r²SCAN gives Ag a lattice constant a of 4.103 Å, a density of 10.37 g/cm³, a mean distance to the nearest neighbour of 2.901 Å and a shortest distance from Ag to another atom of 2.901 Å. When it is measured, a = 4.08 Å (cubic, 300 K) and the density is 10.5 g/cm³ (pure).

PBE predicts that tetragonal AuSn2 (No. 139) (-3.6% biaxial strain in the (001) plane) has a volume of 24.1 Å³/atom. Experiment gives unstrained AuSn2 (Pbca) a volume of 23.88 Å³/atom (diffraction).